Lattice constant a: theory against experiment

sulvanite-type Cu3VSe4. Calculations give 5.585 Å with r2SCAN, 5.518 Å with PBEsol and 5.648 Å with PBE. Measurements give 5.564 Å (X-ray diffraction), 5.571 Å (295 K, combined Rietveld refinement of X-ray and neutron powder diffraction) and 5.569 Å (powder).

antiperovskite Co3InN. Calculations give 3.848 Å with PBE, 3.791 Å with PBEsol and 3.821 Å with r2SCAN. Experiment gives 3.854 Å (powder diffraction).

MnFeCoSn (F-43m). Calculations give 5.881 Å with PBEsol. Experiment gives 5.999 Å (powder XRD).

L12 YPd3. Calculations give 4.058 Å with PBEsol, 4.016 Å with LDA and 4.096 Å with HSE06. In the lab it is 4.076 Å (ordered Cu3Au type).

CaCdSn (P-62m). Calculations give 7.556 Å with PBEsol and 7.452 Å with LDA. Experiment gives 7.627 Å (single crystal, powder XRD) and 7.632 Å.

D019 YAl3 (P63/mmc). Calculations give 6.23 Å with PBEsol, 6.15 Å with LDA and 6.286 Å with PBE. Experiment gives 6.276 Å and 6.299 Å (hexagonal, low-temperature).

PrB4 (P4/mbm). Calculations give 7.113 Å with PBEsol. Experiment gives 7.2 Å (tetragonal, UB4 type, X-ray diffraction) and 7.241 Å (tetragonal MB4 type, single crystal, 298 K).

PuAsTe (P4/nmm). Calculations give 4.07 Å with PBEsol. Experiment gives 4.266 Å (ZrSiS type).

IrBiSe (P213). Calculations give 6.303 Å with HSE06 and 6.345 Å with r2SCAN. Experiment gives 6.29 Å (pyrite type, 298 K, ordered).

GdTl9Te6 (I4/m). Calculations give 9.009 Å with PBE+U and 8.782 Å with PBEsol. Measurements give 8.87 Å (295 K, powder X-ray diffraction).

NaSmO2 (I41/amd). Calculations give 4.659 Å with PBEsol. Measurements give 4.697 Å (tetragonal α-LiFeO2 structure).

MnRhGe (P-62m). Calculations give 6.473 Å with PBEsol. Measurements give 6.55 Å (C22 type).